First-principles data

With r2SCAN+SOC, we obtain for L10 NiFe in P4/mmm (+4.5% shear strain between [001] and [110]) a density of states within about 0.2 eV of the Fermi level of 0.566 states/eV per atom, a largest spin moment on one atom of 2.854 μB and a largest orbital moment on one atom, in size of 0.041 μB. When unstrained NiFe (alloy, Fm-3m) is measured, the ordered moment is 2.6 μB (for Fe, neutron diffuse scattering).

Calculations on AlB2O6Sr in R-3 (at p = 4 GPa) with MN12-L yield a density of states within about 0.2 eV of the Fermi level of 0.767 states/eV per atom.

Calculations on MnN2Se2 in P-3m1 (-1.5% biaxial strain in the (0001) plane) with DFT-HSE06 yield a density of states within about 0.2 eV of the Fermi level of 0.116 states/eV per atom, a spin polarisation near the Fermi level of 99.51 % and a largest spin moment on one atom of 3.646 μB.

With DFT-r2SCAN, we obtain for InMgSb in R3m ((0001) in-plane biaxial strain of -3.6%) a density of states within about 0.2 eV of the Fermi level of 0.305 states/eV per atom, an energy relative to the unstrained cell of 14.37 meV/atom and a mean in-plane stress, positive in tension of -2.365 GPa.

With DFT-PBEsol, we obtain for Lu in P63/mmc (+0.75% uniaxial strain along [11-20]) a density of states within about 0.2 eV of the Fermi level of 1.636 states/eV per atom, a mean Fermi velocity of 3.054 10⁵ m/s, an energy relative to the unstrained cell of 0.400 meV/atom and a uniaxial stress, positive in tension of 0.646 GPa.

Calculations on Al4FeMn3 in P4/mmm (-3% [001] uniaxial strain) with MGGAC yield a density of states within about 0.2 eV of the Fermi level of 0.573 states/eV per atom, a spin polarisation near the Fermi level of -39.38 % and a largest spin moment on one atom of 3.202 μB.

With DFT-PBEsol, we obtain for BFeY in P4/nmm ((001) in-plane biaxial strain of +3%) a density of states within about 0.2 eV of the Fermi level of 1.068 states/eV per atom, a largest spin moment on one atom of 0.000 μB, an energy relative to the unstrained cell of 10.20 meV/atom, a mean in-plane stress, positive in tension of 3.398 GPa and a spin polarisation near the Fermi level of -8.42 %.

With DFT-PBEsol, we obtain for CoGeMo2 in F-43m (keeping the Fe2CoGe lattice) a density of states within about 0.2 eV of the Fermi level of 0.841 states/eV per atom, a mean Fermi velocity of 2.622 10⁵ m/s, a spin polarisation near the Fermi level of 22.62 % and a largest spin moment on one atom of 0.268 μB.

With DFT-PBEsol, we obtain for Ni3Rh5 in Cmmm a density of states within about 0.2 eV of the Fermi level of 1.700 states/eV per atom, a spin polarisation near the Fermi level of -2.43 % and a largest spin moment on one atom of 0.543 μB.

With DFT-PBEsol, we obtain for Au4Cu2Li3 in C2/m a density of states within about 0.2 eV of the Fermi level of 0.250 states/eV per atom.

Calculations on A15 PtV3 in Pm-3n (-2% [111] uniaxial strain) with DFT (LDA) yield a density of states within about 0.2 eV of the Fermi level of 1.446 states/eV per atom.

Calculations on CoPd2Si4Ti2 in P-3m1 (+0.8% [11-20] uniaxial strain) with DFT-HSE06 yield a density of states within about 0.2 eV of the Fermi level of 0.479 states/eV per atom, an energy relative to the unstrained cell of 0.426 meV/atom and a uniaxial stress, positive in tension of 0.934 GPa.

Calculations on Fe5SiZn4 in P4/mmm with DFT-HSE06 yield a density of states within about 0.2 eV of the Fermi level of 0.313 states/eV per atom, a spin polarisation near the Fermi level of -27.10 % and a largest spin moment on one atom of 3.084 μB.

Calculations on CGe4Si4Sn in I-4m2 ([110]–[001] shear strain: +4.5%) with DFT-r2SCAN yield a density of states within about 0.2 eV of the Fermi level of 0.133 states/eV per atom, an energy relative to the unstrained cell of 8.474 meV/atom and a shear stress of 3.027 GPa.

With DFT-PBEsol, we obtain for Cr2HgN in Pmmn (keeping the Cr2AuN lattice) (remark: doubtful) a density of states within about 0.2 eV of the Fermi level of 0.651 states/eV per atom, a spin polarisation near the Fermi level of -1.51 % and a largest spin moment on one atom of 0.920 μB.

With DFT-r2SCAN, we obtain for CoTa4W5 in P4/mmm (keeping the Ta4NbW5 lattice) a density of states within about 0.2 eV of the Fermi level of 0.547 states/eV per atom, a spin polarisation near the Fermi level of 6.70 % and a largest spin moment on one atom of 1.858 μB.

With HSE06+D3(BJ), we obtain for PdNb2S6 in C2/m (-2% uniaxial strain along [010]) a density of states within about 0.2 eV of the Fermi level of 0.116 states/eV per atom.

With v2-sregTM, we obtain for ReTa4 in I4/m (at p = 5 GPa) a density of states within about 0.2 eV of the Fermi level of 0.782 states/eV per atom.

Calculations on InNiPt6 in P4/mmm (under biaxial strain of +2% in the (100) plane, other dimensions fixed) with DFT-r2SCAN yield a density of states within about 0.2 eV of the Fermi level of 1.306 states/eV per atom, an energy relative to the unstrained cell of 18.08 meV/atom and a mean in-plane stress, positive in tension of 8.903 GPa.

Calculations on ordered Hf0.5ZrTi0.5N in Pm with SCAN yield a density of states within about 0.2 eV of the Fermi level of 0.443 states/eV per atom.

With WC, we obtain for AgAu2In2Pt in R3m (at p = 1.5 GPa) a density of states within about 0.2 eV of the Fermi level of 0.387 states/eV per atom.

With DFT-r2SCAN, we obtain for CoGe2 in C2/m (on the lattice of RuGe2) a density of states within about 0.2 eV of the Fermi level of 0.506 states/eV per atom.

Calculations on FeV in P4/nmm with AM05 yield a density of states within about 0.2 eV of the Fermi level of 0.603 states/eV per atom, a mean Fermi velocity of 3.446 10⁵ m/s, a spin polarisation near the Fermi level of 4.71 % and a largest spin moment on one atom of 1.942 μB. When FeV (CsCl type, ordered, Pm-3m) is measured, the ordered moment is 1.14 μB (for Fe, approximate, derived from sublattice moments of 80% ordered sample).

With PBEsol+SOC, we obtain for NiAs-type ScTe in P63/mmc (-1.6% uniaxial strain along [11-20]) a density of states within about 0.2 eV of the Fermi level of 0.845 states/eV per atom and a mean Fermi velocity of 2.929 10⁵ m/s.

With DFT-HSE06, we obtain for CrB-type BMn a density of states within about 0.2 eV of the Fermi level of 0.265 states/eV per atom, a spin polarisation near the Fermi level of 1.13 % and a largest spin moment on one atom of 2.627 μB.

Calculations on CSbZr6 in R-3 with HISS yield a density of states within about 0.2 eV of the Fermi level of 0.294 states/eV per atom, a shear modulus (Hill average) of 66.79 GPa, a Young's modulus (Hill average) of 169.6 GPa, an elastic constant C11 of 214.4 GPa, an elastic constant C12 of 72.57 GPa and an elastic constant C13 of 77.60 GPa.

With DFT-HSE06, we obtain for W4AlGeC2 in P-6m2 a density of states within about 0.2 eV of the Fermi level of 0.420 states/eV per atom, a shear modulus (Hill average) of 104.2 GPa, a Young's modulus (Hill average) of 272.1 GPa, an elastic constant C11 of 352.0 GPa, an elastic constant C12 of 115.8 GPa and an elastic constant C13 of 202.6 GPa.

With DFT (LDA), we obtain for OZr3 in R-3c (+1.5% [11-20] uniaxial strain) a density of states within about 0.2 eV of the Fermi level of 0.452 states/eV per atom, an energy relative to the unstrained cell of 1.722 meV/atom and a uniaxial stress, positive in tension of 2.106 GPa.

Calculations on CMoNTa in R-3m with DFT-PBEsol yield a density of states within about 0.2 eV of the Fermi level of 0.411 states/eV per atom.

Calculations on Ti3NbMn4 in Pmmm (+2.25% shear strain between [010] and [100]) with DFT-PBEsol yield a density of states within about 0.2 eV of the Fermi level of 0.913 states/eV per atom, an energy relative to the unstrained cell of 1.072 meV/atom and a shear stress of 1.264 GPa.

Calculations on CCaRu in P4/nmm (keeping the CaFeC lattice) with DFT-HSE06 yield a density of states within about 0.2 eV of the Fermi level of 0.432 states/eV per atom.

With DFT (LDA), we obtain for CuGa4Ni5 in P4/mmm a density of states within about 0.2 eV of the Fermi level of 0.470 states/eV per atom.